Simulation summary

r2SCAN predicts that cubic cobalt fluoride CoF2 (space group Pa-3) has a largest atomic moment of 2.62 μB, a magnetisation of 0.00 T and a lead of parallel spins over the best other order of -24 meV per magnetic atom. Experiment gives CoF2 (P42/mnm) an ordered moment of 2.57 μB (for Co, at a low temperature).

phonons at Γ and the response to a field (r²SCAN) predicts that CdZnSb3As (space group P21/c) has a static permittivity, as AMSET was given it of 15.1 and a polar phonon's effective energy of 15 meV.